DFT results

Q: What does r2SCAN give for orthorhombic Pt3Cd (Cmmm, no. 65)?
A: The calculated Eg is 0.00 eV.

Q: What does RS-DDH give for orthorhombic Al4InP3Se3 (Pmm2, no. 25) (in the Al4GaP3Se3 lattice)?
A: The calculated Eg is 1.97 eV.

Q: What does GW (G0W0 from r²SCAN) give for hexagonal barium bromide (uniaxial [1-100] strain of +1.5%)?
A: The calculated Eg is 6.04 eV.

Task: estimate the LC-ωPBE result for α-molybdenum trichloride (C2/m, no. 12).
Answer: calculated Eg 9.20 eV

Task: estimate the GW (G0W0 from r²SCAN) result for monoclinic Ba4RhAsCl2 (P2/m, no. 10).
Answer: calculated Eg 1.55 eV

Task: estimate the PBEsol result for HfCuGa2 (P4/mmm).
Answer: calculated Eg 0.00 eV

Task: estimate the TASK result for Ga2O3 (R3m).
Answer: calculated Eg 3.68 eV
Experimentally, Ga2O3 (C2/m) has a band gap of 4.8 eV (approximate).

Task: estimate the PBEsol result for tetragonal GaAl2P2Sb (I-4m2, no. 119) (uniaxial [001] strain of -1.2%).
Answer: calculated Eg 0.90 eV

Q: What does r²SCAN+D3(BJ) give for monoclinic zirconium trisulfide (P21/m, no. 11) (-3.6% equibiaxial strain in (001))?
A: The calculated Eg is 0.88 eV.
Experiment gives unstrained ZrS3 (P21/m) a band gap of 1.91 eV.

Task: estimate the optB88-vdW result for hexagonal Sc2AsTe (P63/mmc, no. 194) (-3% equibiaxial strain in (0001)).
Answer: calculated Eg 0.00 eV

Task: estimate the GW (G0W0 from PBEsol) result for triclinic Ag2ZnSiS2TeSe (P1, no. 1).
Answer: calculated Eg 1.37 eV

Q: What does HSE06 give for rhombohedral Mn3HgTe4 (R3m, no. 160) (remark: not the ground state)?
A: The calculated Eg is 1.02 eV.

Task: estimate the HSE06 result for Mn2HgSeTe2 (Cm) (remark: not the ground state).
Answer: calculated Eg 1.05 eV

Task: estimate the r²SCAN+D4 result for tetragonal In3Al2P5 (I-4m2, no. 119).
Answer: calculated Eg 1.66 eV
As measured, In3Al2P5 (alloy, P63mc) has a band gap of 2.23 eV (nanostructure, 300 K, photoluminescence).

Task: estimate the HSE06+D3(BJ) result for CuSnS3 (R-3) (-2.25% uniaxial strain along [0001]).
Answer: calculated Eg 0.00 eV

Q: What does HISS+SOC give for tetragonal BaRu2GeP (I4mm, no. 107)?
A: The calculated Eg is 0.00 eV.